DFT results

| Formula | Space group | Functional | Volume [Å³ per atom] | measured |
|---|---|---|---|---|
| hafnium zirconium silicide (Hf5Zr3Si8) | C2 | PBE | 17 | - |
| intermetallic KNaInAl | I-4m2 | PET-MAD-S 1.6 (machine-learned potential) | 26 | - |
| indium gallium arsenide (In2GaAs3) | P3m1 | PBE | 28 | - |
| Ba4 Ge1 O12 Si3 | P1 | MACE-MPA-0 (machine-learned potential) | 17 | - |
| B1 indium monoarsenide | - | PET-MAD-S 1.6 (machine-learned potential) | 23 | InAs (F-43m): volume = 27.79 Å³/atom (diffraction) |
| aluminum zirconium oxide (Al2ZrO5) | Cmcm | r²SCAN | 11 | - |
| titanium cobalt silicide (TiCo6Si6) | P6/mmm | PBEsol | 11 | - |
| S1 Se7 Si1 Sn3 | P1 | PET-MAD-S 1.6 (machine-learned potential) | 30 | - |
| α-quartz GeO2 | P3121 | LDA | 13 | volume = 13.53 Å³/atom (diffraction) |
| intermetallic Ag2Cd | Immm | PET-OMat-S (machine-learned potential) | 19 | - |
| chalcopyrite copper indium disulfide | - | MACE-MPA-0 (machine-learned potential) | 22 | volume = 21.22 Å³/atom (diffraction) |
| intermetallic MnFe3 | P4/mmm | MEAM (force field) | 12 | - |
| intermetallic Au4Cu | R-3m | SevenNet-l3i5 (machine-learned potential) | 17 | - |
| face-centered cubic elemental lithium | - | revPBE | 21 | volume = 21.35 Å³/atom (diffraction) |
| corundum-type In2O3 | R-3c | PBE | 13 | volume = 12.61 Å³/atom (diffraction) |
| indium gallium selenide (InGaSe2) | P3m1 | PBE+D3(BJ) | 27 | - |